{"compound": "Chevrel phase Mo₆LiSe₈", "method": "DFT-r2SCAN", "remark": "the magnetic order is undecided", "max. atomic moment [μ_B]": 0.05, "saturation magnetisation μ_0M_s [T]": 0.02, "unsigned degree of spin polarisation at EF [%]": 10, "min(E_non-FM) − EFM [meV per magnetic atom]": 0.0}
{"compound": "OsGd₂", "space_group": "No. 11", "method": "r²SCAN+rVV10", "max. atomic moment [μ_B]": 7.15, "saturation magnetisation μ_0M_s [T]": 2.36, "unsigned degree of spin polarisation at EF [%]": 26, "min(E_non-FM) − EFM [meV per magnetic atom]": 6}
{"compound": "GaFe₁₄Mn", "space_group": "No. 65", "method": "DFT-r2SCAN", "max. atomic moment [μ_B]": 3.19, "saturation magnetisation μ_0M_s [T]": 2.41, "unsigned degree of spin polarisation at EF [%]": 54, "min(E_non-FM) − EFM [meV per magnetic atom]": 10}
{"compound": "Sn7VO16", "space_group": "R-3", "method": "r²SCANh", "remark": "the magnetic order is undecided", "max. atomic moment [μ_B]": 0.85, "saturation magnetisation μ_0M_s [T]": 0.05, "min(E_non-FM) − EFM [meV per magnetic atom]": 0.0}
{"compound": "Ba8CaNi7F32", "space_group": "P1", "method": "r²SCAN+U", "remark": "the magnetic order is undecided", "max. atomic moment [μ_B]": 1.74, "saturation magnetisation μ_0M_s [T]": 0.03, "min(E_non-FM) − EFM [meV per magnetic atom]": -24}
{"compound": "Ni₉MgLu₂", "space_group": "No. 160", "method": "DFT-r2SCAN", "max. atomic moment [μ_B]": 0.40, "saturation magnetisation μ_0M_s [T]": 0.20, "unsigned degree of spin polarisation at EF [%]": 49, "min(E_non-FM) − EFM [meV per magnetic atom]": 6}
{"compound": "Co₃MnGe₂", "space_group": "No. 51", "method": "DFT-r2SCAN", "max. atomic moment [μ_B]": 3.48, "saturation magnetisation μ_0M_s [T]": 0.49, "unsigned degree of spin polarisation at EF [%]": 19, "min(E_non-FM) − EFM [meV per magnetic atom]": -9}
{"compound": "Co₂FeMn", "space_group": "No. 225", "method": "DFT-r2SCAN", "max. atomic moment [μ_B]": 3.15, "saturation magnetisation μ_0M_s [T]": 2.31, "unsigned degree of spin polarisation at EF [%]": 21, "min(E_non-FM) − EFM [meV per magnetic atom]": 260}
{"compound": "Pd₁₆O", "space_group": "No. 217", "method": "DFT-r2SCAN", "remark": "the magnetic order is undecided", "max. atomic moment [μ_B]": 0.20, "saturation magnetisation μ_0M_s [T]": 0.12, "unsigned degree of spin polarisation at EF [%]": 31, "min(E_non-FM) − EFM [meV per magnetic atom]": 1.2}
{"compound": "Ca3Cu2Ge3O12", "space_group": "Ia-3d", "method": "r²SCAN+rVV10", "max. atomic moment [μ_B]": 1.06, "saturation magnetisation μ_0M_s [T]": 0.00, "min(E_non-FM) − EFM [meV per magnetic atom]": -13}
{"compound": "VPd₁₅Se₃₂", "space_group": "No. 2", "method": "DFT-r2SCAN", "max. atomic moment [μ_B]": 2.30, "saturation magnetisation μ_0M_s [T]": 0.00, "min(E_non-FM) − EFM [meV per magnetic atom]": -1}
{"compound": "Ca24Hf3RuO32", "space_group": "Pm-3m", "method": "DFT-r2SCAN", "remark": "the magnetic order is undecided", "max. atomic moment [μ_B]": 1.18, "saturation magnetisation μ_0M_s [T]": 0.03, "min(E_non-FM) − EFM [meV per magnetic atom]": 0.0}
{"compound": "Ba6GeO2", "space_group": "C2/m", "method": "r²SCAN+rVV10", "max. atomic moment [μ_B]": 0.05, "saturation magnetisation μ_0M_s [T]": 0.00, "unsigned degree of spin polarisation at EF [%]": 69, "min(E_non-FM) − EFM [meV per magnetic atom]": 64}
{"compound": "DyFe2Al", "space_group": "P-3m1", "method": "DFT-r2SCAN", "remark": "4f moments left out", "max. atomic moment [μ_B]": 2.68, "saturation magnetisation μ_0M_s [T]": 0.75, "unsigned degree of spin polarisation at EF [%]": 19, "min(E_non-FM) − EFM [meV per magnetic atom]": 13}
{"compound": "Zn₈TcSi₇Sb₁₆", "space_group": "No. 82", "method": "DFT-PBEsol", "max. atomic moment [μ_B]": 0.35, "saturation magnetisation μ_0M_s [T]": 0.00, "unsigned degree of spin polarisation at EF [%]": 0.00, "min(E_non-FM) − EFM [meV per magnetic atom]": -13}
{"compound": "FeBi₁₇Y₆O₃₆", "space_group": "No. 1", "method": "DFT-r2SCAN", "remark": "the magnetic order is undecided", "max. atomic moment [μ_B]": 3.62, "saturation magnetisation μ_0M_s [T]": 0.06, "min(E_non-FM) − EFM [meV per magnetic atom]": 0.0}
{"compound": "InLa₂O₂", "space_group": "No. 139", "method": "DFT-PBEsol", "remark": "the magnetic order is undecided", "max. atomic moment [μ_B]": 0.41, "saturation magnetisation μ_0M_s [T]": 0.00, "unsigned degree of spin polarisation at EF [%]": 0.00, "min(E_non-FM) − EFM [meV per magnetic atom]": -1}
{"compound": "Sn₃TiGe₈Te₁₂", "space_group": "No. 8", "method": "r²SCAN+rVV10", "max. atomic moment [μ_B]": 1.54, "saturation magnetisation μ_0M_s [T]": 0.00, "min(E_non-FM) − EFM [meV per magnetic atom]": -6}
{"compound": "Zr15NbO32", "space_group": "P1", "method": "DFT-r2SCAN", "remark": "the magnetic order is undecided", "max. atomic moment [μ_B]": 0.44, "saturation magnetisation μ_0M_s [T]": 0.02, "min(E_non-FM) − EFM [meV per magnetic atom]": 0.0}
{"compound": "Mn₂Ca₂As₂O", "space_group": "No. 12", "method": "DFT-r2SCAN", "max. atomic moment [μ_B]": 3.46, "saturation magnetisation μ_0M_s [T]": 0.00, "min(E_non-FM) − EFM [meV per magnetic atom]": -394}
{"compound": "In₃₁MoP₃₂", "space_group": "No. 215", "method": "r²SCAN+rVV10", "remark": "the magnetic order is undecided", "max. atomic moment [μ_B]": 0.56, "saturation magnetisation μ_0M_s [T]": 0.01, "min(E_non-FM) − EFM [meV per magnetic atom]": 0.0}
{"compound": "Sr2CuTeO6", "space_group": "I4/m", "expt.": "ordered moment = 0.69 μB (for Cu, at 1.5 K, by neutron diffraction)", "method": "r²SCAN+U", "max. atomic moment [μ_B]": 0.73, "saturation magnetisation μ_0M_s [T]": 0.00, "min(E_non-FM) − EFM [meV per magnetic atom]": -3}
{"compound": "CoCl₂O₈", "space_group": "No. 148", "method": "r²SCAN+rVV10", "remark": "the magnetic order is undecided", "max. atomic moment [μ_B]": 2.59, "saturation magnetisation μ_0M_s [T]": 0.25, "min(E_non-FM) − EFM [meV per magnetic atom]": 0.0}
{"compound": "Pd₁₃Fe", "space_group": "No. 12", "method": "DFT-r2SCAN", "max. atomic moment [μ_B]": 3.54, "saturation magnetisation μ_0M_s [T]": 0.44, "unsigned degree of spin polarisation at EF [%]": 63, "min(E_non-FM) − EFM [meV per magnetic atom]": 129}
{"compound": "V₂CuTe₄", "space_group": "No. 227", "method": "r²SCAN+rVV10", "max. atomic moment [μ_B]": 1.96, "saturation magnetisation μ_0M_s [T]": 0.24, "unsigned degree of spin polarisation at EF [%]": 53, "min(E_non-FM) − EFM [meV per magnetic atom]": 29}
{"compound": "Co₃Se₄", "space_group": "No. 12", "method": "DFT-r2SCAN", "max. atomic moment [μ_B]": 2.09, "saturation magnetisation μ_0M_s [T]": 0.00, "unsigned degree of spin polarisation at EF [%]": 0.00, "min(E_non-FM) − EFM [meV per magnetic atom]": -74}
{"compound": "Hf2Mn3Ge", "space_group": "P63/mmc", "method": "DFT-r2SCAN", "max. atomic moment [μ_B]": 3.15, "saturation magnetisation μ_0M_s [T]": 0.00, "unsigned degree of spin polarisation at EF [%]": 0.00, "min(E_non-FM) − EFM [meV per magnetic atom]": -75}
{"compound": "RhIn₂₄Si₂₃O₇₂", "space_group": "No. 5", "method": "DFT-r2SCAN", "remark": "the magnetic order is undecided", "max. atomic moment [μ_B]": 0.51, "saturation magnetisation μ_0M_s [T]": 0.01}
{"compound": "Cr8Ru", "space_group": "I4/mmm", "method": "DFT-r2SCAN", "max. atomic moment [μ_B]": 2.51, "saturation magnetisation μ_0M_s [T]": 0.00, "unsigned degree of spin polarisation at EF [%]": 0.00, "min(E_non-FM) − EFM [meV per magnetic atom]": -253}
{"compound": "CrLaO₃", "space_group": "No. 62", "expt.": "ordered moment = 2.49 μB (powder, for Cr, neutron diffraction)", "method": "r²SCAN+rVV10", "max. atomic moment [μ_B]": 2.31, "saturation magnetisation μ_0M_s [T]": 0.00, "min(E_non-FM) − EFM [meV per magnetic atom]": -86}
{"compound": "Al₂Pt₂Th", "space_group": "No. 129", "method": "DFT-r2SCAN", "remark": "the magnetic order is undecided", "max. atomic moment [μ_B]": 0.08, "saturation magnetisation μ_0M_s [T]": 0.03, "unsigned degree of spin polarisation at EF [%]": 3}
{"compound": "CaLaCrTiO6", "space_group": "Pc", "method": "DFT-r2SCAN", "max. atomic moment [μ_B]": 2.33, "saturation magnetisation μ_0M_s [T]": 0.00, "min(E_non-FM) − EFM [meV per magnetic atom]": -18}